When (Ca, Zr)-codoped w-AlN with Ca on 8.33% and Zr on 8.33% of cation sites ((0001) thin film under 0% biaxial strain, one quasirandom Al40Ca4Zr4N48 supercell) is calculated with r2SCAN+rVV10 (remark: not checked against measurements), the cell parameter a is 3.207 Å and the cell parameter c is 5.048 Å. When a (001) MgO/CaO superlattice in the rock-salt structure (alternating 2 and 2 cation layers, zero stress, space group P4/nmm, pseudocubic axes with a ≤ b) is calculated with GGA-PBEsol (remark: not checked against measurements), the lattice parameter along the a axis is 4.570 Å, the unit cell parameter b is 4.570 Å, the unit-cell edge length c is 4.458 Å and the volume per f.u. is 23.28 Å^3. When wurtzite AlN with Mg on 25% of the cation sites and Ta on 12.5% of the cation sites ((0001) film at +3% biaxial strain, one quasi-random Al30Mg12Ta6N48 cell) is calculated with DFT-LDA (remark: not checked against measurements), the cell parameter a is 3.297 Å and the cell parameter c is 4.776 Å. When the perovskite modification of SrTiO3 ((111) film, -3% epitaxial strain, C2/m structure, pseudocubic cell with a ≤ b ≤ c) is calculated with GGA-PBEsol (remark: not checked against measurements), the lattice parameter along the a axis is 3.830 Å, the unit cell parameter b is 3.848 Å, the unit-cell edge length c is 3.848 Å, the volume per f.u. is 56.60 Å^3, the average inter-octahedral bond angle at the shared anions is 168.7 degrees and the max. cell-angle deviation from 90° is 2.1 degrees. When wurtzite GaN with 16.7% In on the cation sublattice (fully relaxed, single Ga40In8N48 SQS) is calculated with GGA-PBEsol (remark: not checked against measurements), the cell parameter a is 3.241 Å and the cell parameter c is 5.271 Å. When polar orthorhombic (Pca21) HfO2 with La on 6.25% of the cation sites and Ta on 6.25% of the cation sites ((001) film at -2% biaxial strain, one quasi-random Hf28La2Ta2O64 cell) is calculated with DFT-LDA (remark: not checked against measurements), the cell parameter a is 5.099 Å, the b-axis lattice parameter is 4.917 Å and the cell parameter c is 5.111 Å. When layered hexagonal (held flat) Al0.67Sc0.33N with B on 8.33% of the cation sites (clamped to the wurtzite phase's (0001) plane at -2% biaxial strain, one quasi-random Al28Sc16B4N48 cell) is calculated with r2SCAN+rVV10 (remark: not checked against measurements), the cell parameter a is 3.180 Å and the cell parameter c is 4.752 Å. When wurtzite ZnO with 8.33% Ca on the cation sublattice ((0001) thin film under 0% biaxial strain, one quasirandom Zn44Ca4O48 supercell) is calculated with r2SCAN+rVV10 (remark: not checked against measurements), the cell parameter a is 3.271 Å and the cell parameter c is 5.208 Å. We ran DFT-LDA on (Ca, Si)-codoped w-AlN with Ca on 16.7% and Si on 16.7% of cation sites (fully relaxed, single Al32Ca8Si8N48 SQS) (remark: not checked against measurements) and found that its cell parameter a is 3.162 Å and its cell parameter c is 5.036 Å. When rock salt AlN with Yb on 25% of the cation sites (stress-free, one quasi-random Al36Yb12N48 cell) is calculated with GGA-PBEsol (remark: not checked against measurements), the cell parameter a is 4.278 Å. When B1 MgO with 1 substitutional Be on the Mg sublattice per 16-formula-unit supercell ((001) film clamped to the lattice of VN, space group Cm, pseudocubic axes a ≤ b) is calculated with GGA-PBEsol (remark: not checked against measurements), the lattice parameter along the a axis is 4.074 Å, the unit cell parameter b is 4.074 Å, the unit-cell edge length c is 4.280 Å, the volume per f.u. is 17.76 Å^3 and the max. cell-angle deviation from 90° is 0.2 degrees. We ran HSE on wurtzite ZnO with Li on 8.33% of the cation sites and Sc on 8.33% of the cation sites (stress-free, one quasi-random Zn40Li4Sc4O48 cell) (remark: not checked against measurements) and found that its cell parameter a is 3.274 Å and its cell parameter c is 5.178 Å. We ran GGA-PBEsol on layered hexagonal (held flat) Al0.67Sc0.33N with La on 8.33% of the cation sites (clamped to the wurtzite phase's (0001) plane at 0% biaxial strain, one quasi-random Al28Sc16La4N48 cell) (remark: not checked against measurements) and found that its cell parameter a is 3.333 Å and its cell parameter c is 4.640 Å. We ran GGA-PBEsol on Ti-substituted wurtzite ZnO (cation-site fraction 2.08%) with compensating cation vacancies (cation-site fraction 2.08%) (fully relaxed, single Zn46TiO48 SQS) (remark: not checked against measurements) and found that its cell parameter a is 3.233 Å and its cell parameter c is 5.213 Å. We ran r²SCAN on the lanthanum ruthenium boride La3Ru8B6 [Fmmm, #69] (lattice parameters a < b < c) and found that its unit-cell edge length a is 5.560 Å, its unit-cell parameter b is 9.784 Å and its cell parameter along the c axis is 17.545 Å. When it is measured, a = 5.568, b = 9.811, c = 17.518 Å (Ca3Rh8B6-type orthorhombic, powder XRD, on the paper's own axes). We ran GGA-PBEsol on perovskite CaTiO3 with 1 Mg for Ti and 2 Ta for Ti in 8 formula units (lowest arrangement found, stress-free, space group P1, pseudocubic axes a ≤ b ≤ c) (remark: not checked against measurements) and found that its lattice parameter along the a axis is 3.827 Å, its unit cell parameter b is 3.841 Å, its unit-cell edge length c is 3.856 Å, its volume per f.u. is 56.65 Å^3, its average inter-octahedral bond angle at the shared anions is 151.9 degrees and its max. cell-angle deviation from 90° is 1.5 degrees.